Calculations on Ba2HfPtO6 (Fm-3m) with MS0 yield an atomic volume of 13.7 Å3/atom. Calculations on Sc2MgS4 (R3m) with DD-PBE0 yield a calculated lowest direct band-gap energy E_dir of 2.812 eV. In experiments on Sc2MgS4 (Fd-3m), the band gap is 3.0 eV (powder, 300 K, optical). With r²SCAN+D3(BJ), we obtain for AuAlS2 (R-3m) an electron effective mass m* of 0.32 m_e. With LDA, we obtain for Sb2B3P4As (R3m) (remark: doubtful: it includes the strain energy of another functional's geometry) a ΔEf of 0.13 eV atom⁻¹. With PET-OMat-S (machine-learned potential), we obtain for SrLa2Ga3 (P4/mmm) a ΔEf of -0.48 eV atom⁻¹. With GGA-PBEsol, we obtain for SrPt2ZnMg (I-4m2) a N(E) within ~0.2 eV of EF of 0.366 states/eV per atom, a G_VRH of 29.77 GPa, a VRH Young's modulus of 80.21 GPa, an elastic stiffness coefficient c11 of 115.0 GPa, an elastic stiffness coefficient c12 of 56.80 GPa and an elastic stiffness coefficient c13 of 80.05 GPa. Calculations on InGa2N2As (Cm) with LAK (remark: doubtful: it includes the strain energy of another functional's geometry) yield an excess enthalpy over a mechanical mixture of Imm2 In3N2As and Imm2 Ga3N2As of -1.386 meV atom⁻¹. Calculations on AgScS2 (I-42d) with WC yield a ΔEf of -1.21 eV atom⁻¹.